First-principles data

Ti5Ge3 (space group P63/mcm) (-1% equibiaxial strain in (11-20)) was studied in GGA-PBEsol (remark: doubtful: the average over energy may be far from the value at the Fermi level itself, and can even change the other way), where its density of electronic states g(E) within roughly 0.4 eV on either side of the Fermi level equals 0.713 states/eV per atom.
Within PET-MAD-S 1.6 (machine-learned potential), In3P2Sb (space group C2221) is found to have a G_H of 26.92 GPa, a polycrystalline Young's modulus (Hill) of 69.67 GPa, a highest phonon frequency at q = 0 for the cell used in the calculation of 311.0 cm^-1, a relative energy vs. I-4m2 ordering of -4.395 meV atom⁻¹, a ν_H of 0.294 and a Vickers hardness H_V from an empirical formula of 4.065 GPa.
Cr2Se2Te (space group R3m) was studied in vdW-DF2 (remark: doubtful: it includes the strain energy of another functional's geometry), where its ΔE_f equals -0.35 eV/atom.
ordered Ge0.1Si0.9 (space group Cm) (using the SnSi9 cell parameters) was studied in GFN1-xTB (tight binding), where its theoretical lowest direct band-gap energy E_dir equals 0.807 eV.
A15 AuTa3 (space group Pm-3n) (+1.5% equibiaxial strain in (001)) was studied in optB88-vdW, where its density of electronic states g(E) within roughly 0.2 eV on either side of the Fermi level equals 1.400 states/eV per atom.
Within GGA-PBE, HgMnSi (space group F-43m) (remark: not the ground state) is found to have a lowest zone-centre optic mode frequency (negative when imaginary) of 138.8 cm^-1.
Within GGA-PBEsol, Ti2HfBa3O9 (space group Cm) is found to have a theoretical band gap of 2.15 eV.
NbHf5N6 (space group C2/m) (+1.5% equibiaxial strain in (001)) was studied in DFT-LDA, where its density of electronic states g(E) within roughly 0.4 eV on either side of the Fermi level equals 0.303 states/eV per atom.
Within GGA-PBEsol, NbTaSi2 (space group P4/mmm) is found to have a V/N of 16.6 Å³/atom.
Within r2SCAN meta-GGA, cubic K2PtBr6 (space group Fm-3m) (+3.6% shear strain between [110] and [001]) is found to have a mean nearest-neighbour distance of 2.734 angstrom, a min. Pt–1NN distance of 2.483 angstrom and a longest Pt bond length in the first coordination shell of 2.484 angstrom.
When Ba (Im-3m) is measured, the volume is 62.50 Å³/atom (5 K, diffraction). bcc barium was studied in PBE+D4, where its V/N equals 62.7 Å³/atom.
NbTaCs2O6 (space group Pmm2) was studied in PET-MAD-S 1.6+D3(BJ) (machine-learned potential), where its V/N equals 17.8 Å³/atom.
RbTaO3 (space group Amm2) was studied in SevenNet-l3i5 (machine-learned potential) (remark: without LO-TO splitting), where its ω_max(Γ) equals 543 cm^-1.
Within rev-vdW-DF2, MoWSTe3 (space group P3m1) (+1.2% equibiaxial strain in (0001)) is found to have a total energy per atom referenced to zero strain of 3.387 meV atom⁻¹ and a ⟨σ_∥⟩ (tension positive) of 2.008 GPa.
Within r2SCAN+D4, a free-standing 2D crystal of BiInSb4Se6Te3 (in-plane ε_xx = ε_yy = +1.2%) (remark: doubtful) is found to have an E_vac − E_VBM of 5.59 eV.
A free-standing 2D crystal of ordered W0.5Mo0.5Te2 (uniaxial Δa/a_0 = +6%, with a the shortest lattice vector) was studied in HSE03, where its E_vac − E_VBM equals 5.10 eV.